- AgAuSn2Sb2 (P-4m2): AM05 atomic volume 25 Å^3/atom
- Ca2MnRh3 (R-3m, No. 166), neutral rhodium-on-manganese antisite, 36-atom cell, from the pure elements: r2SCAN meta-GGA (remark: doubtful: it includes the strain energy of another functional's geometry) E_form 0.1 eV
- RhPt8Pd2 (C2/m), (100) surface, 6.8 Å film: SevenNet-l3i5 (machine-learned potential) surface energy σ 1.3 J m-2
- Sc2Co3Ga(10-10) (P6_3/mmc, No. 194), 8.6 Å film: r2SCAN meta-GGA magnetic moment 0.7 Bohr magnetons per atom
- Ti5Se4 (I4/m), (110) surface, 20.3 Å film: r²SCAN+SOC electron work function 3.6 eV
- LiSrSb (P4/nmm, No. 129): DFT (PBEsol) polycrystalline shear modulus in the Voigt-Reuss-Hill approximation 25.33 GPa, isotropic Young's modulus in the Voigt–Reuss–Hill (VRH) scheme 61.49 GPa, elastic constant C11 77.24 GPa, elastic constant C12 14.28 GPa, elastic constant C13 23.93 GPa, elastic constant C33 47.75 GPa
- AgAl (Fd-3m), In substituting for Al, 1 in 16: r2SCAN meta-GGA substitutional energy 0.3 eV
- Co2TlSe2 (I4/mmm, No. 139): SevenNet-l3i5 (machine-learned potential) atomic volume 20 Å^3/atom [experiment: volume 19.73 Å³/atom (diffraction)]
- Sc10Sb3As5Se2 (Pm, No. 6): HSE06 hybrid DFT density of states within about 0.4 eV of the Fermi energy 0.223 states/eV per atom, ΔH_mix relative to Sc5Sb4Se (I4/m) and Sc5As4Se (I4/m) 26.23 meV atom⁻¹
- LuCd, (110) film, about 13 Å thick, with Hg for the outermost Cd: HISS+SOC density of states within about 0.2 eV of the Fermi energy 0.421 states/eV per atom
- RbTl3La2In2O8 (C2/m, No. 12): r2SCAN meta-GGA calculated band-gap energy 1.3 eV
- PdPt2Sb2 (R-3m, No. 166), gallium-on-antimony substitution, 1 in 14: DFT (PBEsol) density of states within about 0.4 eV of the Fermi energy 0.396 states/eV per atom
- PtPd8Zn2(100) (C2/m, No. 12), 6.7 Å film: r2SCAN meta-GGA density of states within about 0.2 eV of the Fermi energy 1.089 states/eV per atom
- LiCO2 (P2_1/c, No. 14): DFT (PBEsol) cell parameter a 3.994 Å, cell parameter along the b axis 4.758 Å, c-axis length 9.847 Å [experiment: a = 3.4 Å (diffraction, on the paper's own axes)]
- WPt2 (P6/mmm): r2SCAN meta-GGA density of states within about 0.4 eV of the Fermi energy 0.673 states/eV per atom
- Ba3NiN2O (P4/mmm, No. 123), neutral oxygen-site vacancy, 28-atom cell: r2SCAN meta-GGA average outward movement of the atoms coordinating the defect site 0.133 Å, largest atomic shift in the host crystal 0.140 Å
- NaSmTe2 (R-3m, No. 166): r2SCAN meta-GGA (remark: doubtful: the cell isn't fully relaxed) density of states within about 0.2 eV of the Fermi energy 0.709 states/eV per atom, mean Fermi speed 1.566 10⁵ m/s, near-EF spin polarization 78.98 %, max. atomic spin moment ms 5.149 μB
- YIn3Te4 (R-3m), neutral In vacancy (site 1 of 2), 32-atom cell: r2SCAN meta-GGA density of states within about 0.4 eV of the Fermi energy 0.300 states/eV per atom
- VNb2TaO8(010) (Imm2, No. 44), 3.4 Å film: r2SCAN meta-GGA (remark: not the ground state) max. atomic spin moment ms 2.159 μB
- RbCaCl3 (R3c, No. 161), neutral rubidium-on-calcium antisite, 40-atom cell: r²SCAN+D3(BJ) total magnetization of the cell 1 μB, max. atomic spin moment ms 0.104 μB
- Y2TeSe (P63/mmc), I substituting for Se, 1 in 8: HISS density of states within about 0.4 eV of the Fermi energy 0.322 states/eV per atom
- half-Heusler HfRhAs(110), 12.7 Å film: r2SCAN meta-GGA surface energy σ 1.9 J m-2
- Fe2PtNi5 (Pbam, No. 55): DFT (PBEsol) density of states within about 0.4 eV of the Fermi energy 0.904 states/eV per atom, near-EF spin polarization -60.18 %, max. atomic spin moment ms 2.904 μB
- MnRh2TeO8 (P2/m, No. 10), neutral oxygen-site vacancy (next to 1 Mn, 1 Rh and 1 Te), 24-atom cell: r2SCAN meta-GGA average outward movement of the atoms coordinating the defect site 0.004 Å, largest atomic shift in the host crystal 0.214 Å
- Co2Ni8Zn (C2/m, No. 12): r2SCAN meta-GGA lowest q = 0 optical phonon frequency ν_opt (minus sign if imaginary) 147.5 cm⁻¹
- hexagonal GaTe (P63/mmc): rVV10 density of states within about 0.4 eV of the Fermi energy 0.050 states/eV per atom
- Hf3Si2 (P4/mbm), (101) surface, 9.6 Å film: r2SCAN meta-GGA surface energy σ 2.5 J m-2
- NaAg2Cl3(001) (I4/mmm, No. 139), 16.4 Å film: r²SCAN-L (remark: doubtful: it includes the strain energy of another functional's geometry) surface energy σ 0.2 J m-2
- LaCePt8In2 (P-4m2, No. 115): MACE-MPA-0 (machine-learned potential) atomic volume 19 Å^3/atom
- NbWMo2Se8 (Cm, No. 8), neutral hydrogen interstitial, 24-atom cell: r²SCAN+rVV10 largest atomic shift in the host crystal 0.050 Å
- Sr2NiCu (R3m, No. 160): MACE-MPA-0 (machine-learned potential) (remark: without LO-TO splitting) highest optical phonon frequency at Γ 183 cm⁻¹
- Rb2LiCdF6 (Fm-3m, No. 225), neutral rubidium self-interstitial, 40-atom cell, from the pure elements: SevenNet-l3i5 (machine-learned potential) E_form -2.5 eV